First-principles data

stannite copper zinc germanium sulfide, chlorine substitutional on sulfur, with 12.5% chlorine / DFT-HSE06 / calculated largest gap near EF: 0.529 eV / calculated energy gap between occupied and unoccupied states: 0.000 eV; vs experiment: undoped Cu2ZnGeS4 (stannite, I-42m): band gap 2.25 eV (300 K, direct)
ordered Mg0.25Cd0.75Te (space group No. 25) / r2SCAN+rVV10 / calculated largest gap near EF: 1.531 eV / calculated energy gap between occupied and unoccupied states: 1.531 eV
indium gallium aluminum antimonide (InGa2Al3Sb6) (space group No. 6), zinc substitutional on gallium (site 1 of 2), 1 in every 8 substituted / DFT-PBEsol / calculated largest gap near EF: 0.596 eV / calculated energy gap between occupied and unoccupied states: 0.000 eV
In2Ga2Se3Te (space group P1), Si substituting for Ga (next to 1 Ga and 3 Se), 1 in 8 / HSE06+D3(BJ) / calculated largest gap near EF: 1.000 eV / calculated energy gap between occupied and unoccupied states: 0.000 eV
USb2O6 (space group No. 12), neutral oxygen vacancy (next to 1 Sb), 36 atoms per supercell / rVV10 / calculated largest gap near EF: 1.119 eV / calculated energy gap between occupied and unoccupied states: 0.273 eV
Sn2GeSi3N8 (space group No. 12), lead substitutional on germanium, 1 in every 4 substituted / DFT (LDA) / calculated largest gap near EF: 0.881 eV / calculated energy gap between occupied and unoccupied states: 0.881 eV
niobium gallium selenide (NbGa5Se9) (space group No. 1), two solute atoms far from each other / DFT-r2SCAN / calculated largest gap near EF: 0.799 eV / calculated energy gap between occupied and unoccupied states: 0.799 eV
intermetallic RbMgBi (space group No. 129), neutral bismuth vacancy, 24 atoms per supercell / DFT-PBEsol / calculated largest gap near EF: 0.395 eV / calculated energy gap between occupied and unoccupied states: 0.000 eV
barium lanthanum ruthenium oxide (Ba2LaRuO6) (space group No. 148), sulfur substitutional on oxygen, 1 in every 18 substituted / DFT-HSE06 (remark: not the ground state) / calculated largest gap near EF: 1.797 eV / calculated energy gap between occupied and unoccupied states: 1.797 eV / net spin magnetic moment per cell: 9 μB / largest atomic spin magnetic moment: 1.880 μB
Ba2Sc2O5 (space group Cm), F substituting for O (4-fold site), 1 in 20 / GW (G0W0 from r2SCAN) (remark: doubtful: the cell, or its vacuum, may be too small for this result) / calculated largest gap near EF: 1.683 eV / calculated energy gap between occupied and unoccupied states: 1.683 eV
yttrium indium aluminum nitride (YInAl4N6) (space group No. 8) / DFT-HSE06 / calculated largest gap near EF: 3.636 eV / calculated energy gap between occupied and unoccupied states: 3.636 eV
HgZn4SeTe4 (space group No. 160) / r2SCAN+D3(BJ)-ATM / calculated largest gap near EF: 0.406 eV / calculated energy gap between occupied and unoccupied states: 0.406 eV
Ga8Te3SeS4 (space group No. 1) / HSE06+D3(BJ) / calculated largest gap near EF: 1.330 eV / calculated energy gap between occupied and unoccupied states: 1.330 eV
clinopyroxene MgGeO3 (space group C2/c), B substituting for Ge, 12.5% B / DFT-HSE06 / calculated largest gap near EF: 2.460 eV / calculated energy gap between occupied and unoccupied states: 2.460 eV / net spin magnetic moment per cell: 1 μB / largest atomic spin magnetic moment: 0.685 μB; vs experiment: undoped MgGeO3 (Pbca): optical gap 5.68 eV (polycrystal, 295 K, diffuse reflectance)
Cu2ZnSiS2Te2 (space group No. 42), chlorine substitutional on sulfur, 1 in every 8 substituted / DFT-r2SCAN / calculated largest gap near EF: 0.245 eV / calculated energy gap between occupied and unoccupied states: 0.245 eV
yttrium scandium indium nitride (Y2Sc5InN8) (space group No. 160) / DD-r2SCANH / calculated largest gap near EF: 1.239 eV / calculated energy gap between occupied and unoccupied states: 1.239 eV
SnGeSi4N8 (space group I-4), neutral Si interstitial, 56-atom cell / revTPSS / calculated largest gap near EF: 1.064 eV / calculated energy gap between occupied and unoccupied states: 1.064 eV
gallium(II) sulfide (space group No. 166) / DSH / calculated largest gap near EF: 2.802 eV / calculated energy gap between occupied and unoccupied states: 2.802 eV; vs experiment: GaS (3-layer polytype, R-3m): band gap 2.55 eV (film, room-temperature photoluminescence)
Y4AlSiNO8 (space group P21/c), S substituting for N, 1 in 4 / WC / calculated largest gap near EF: 2.563 eV / calculated energy gap between occupied and unoccupied states: 0.612 eV; vs experiment: undoped Y4AlSiNO8 (P21/c): band gap 4.56 eV (powder, 295 K, diffuse reflectance)
pyrochlore Sc2Mn2O7, rhenium substitutional on manganese, 1 in every 8 substituted / DFT-HSE06 / calculated largest gap near EF: 1.064 eV / calculated energy gap between occupied and unoccupied states: 1.064 eV / net spin magnetic moment per cell: 24 μB / largest atomic spin magnetic moment: 2.842 μB
Sr6SeTe5 (space group C2/m) / GW (G0W0 from r2SCAN) / calculated largest gap near EF: 2.987 eV / calculated energy gap between occupied and unoccupied states: 2.987 eV
chalcopyrite CdGeP2 (space group I-42d), Bi substituting for P, 1 in 16 / SCAN+rVV10 / calculated largest gap near EF: 0.790 eV / calculated energy gap between occupied and unoccupied states: 0.790 eV; vs experiment: undoped CdGeP2 (chalcopyrite, I-42d): band gap 1.8 eV (298 K)
strontium lanthanum ruthenium oxide (SrLa2RuO6) (space group No. 148), chlorine substitutional on oxygen, 1 in every 24 substituted / optB88-vdW (remark: doubtful) / calculated largest gap near EF: 1.332 eV
strontium stannate (space group No. 74) / DD-PBE0 / calculated largest gap near EF: 4.218 eV / calculated energy gap between occupied and unoccupied states: 4.218 eV; vs experiment: SrSnO3 (Pnma): band gap 4.16 eV
ferroelectric lithium niobate (space group No. 161), chromium substitutional on niobium, 1 in every 8 substituted / DFT-HSE06 (remark: doubtful) / calculated largest gap near EF: 2.226 eV; vs experiment: undoped LiNbO3 (R3c): optical gap 3.85 eV (optical absorption)
In3Ga4P3As4 (space group R3m) / r2SCAN0 / calculated largest gap near EF: 1.608 eV / calculated energy gap between occupied and unoccupied states: 1.608 eV
potassium zinc phosphide (KZnP) (space group No. 194) / DFT-HSE06 / calculated largest gap near EF: 1.657 eV / calculated energy gap between occupied and unoccupied states: 1.657 eV
gallium aluminum nitride (Ga2Al5N7) (space group No. 12), oxygen substitutional on nitrogen (next to 5 Al and 1 Ga), with 14.3% oxygen / DFT-r2SCAN / calculated largest gap near EF: 2.758 eV / calculated energy gap between occupied and unoccupied states: 0.000 eV
cubic perovskite strontium metasilicate, lead substitutional on strontium, 1 in every 8 substituted / DD-PBE0 / calculated largest gap near EF: 5.338 eV / calculated energy gap between occupied and unoccupied states: 5.338 eV
K2NaInP2 (space group C2/c), neutral H interstitial, 24-atom cell / DFT-r2SCAN / calculated largest gap near EF: 1.484 eV / calculated energy gap between occupied and unoccupied states: 0.000 eV
PbFCl-type gadolinium oxychloride, sulfur substitutional on chlorine, 1 in every 8 substituted / DFT-HSE06 / calculated largest gap near EF: 3.651 eV / calculated energy gap between occupied and unoccupied states: 1.725 eV / net spin magnetic moment per cell: 57 μB / largest atomic spin magnetic moment: 6.934 μB
rock-salt lead sulfide, iodine substitutional on sulfur, 1 in every 16 substituted / DFT-HSE06 / calculated largest gap near EF: 0.821 eV / calculated energy gap between occupied and unoccupied states: 0.000 eV; vs experiment: undoped PbS (Fm-3m): band gap 0.42 eV (300 K)